DFT results

FeB-type TiSi [Pnma], (100) surface, 9.8 Å film
functional: PBEsol
remark: doubtful: it includes the strain energy of another functional's geometry
E_surf: 2.54 J m⁻²

monoclinic MoWS4 [C2/m], sheet, 2 monolayers
functional: vdW-DF-C09
computed energy gap: 1.23 eV
experiment: MoWS4 (alloy, P63/mmc): band gap = 2.2 eV (1 layer, 300 K, scanning tunnelling spectroscopy)

trigonal In2PSb [P3m1], Cd replacing In (next to 1 P and 3 Sb), substituted fraction x = 1/18
functional: PBEsol
near-Fermi-level density of states (DOS, window half-width ≈ 0.4 eV): 0.111 states/eV per atom

Ga5AsSb4 [I-4], (100) surface, 9.5 Å film
functional: PBEsol
computed energy gap: 0.82 eV
experiment: bulk GaAs0.2Sb0.8 (alloy, F-43m): band gap = 0.68 eV (polycrystal, 300 K, optical)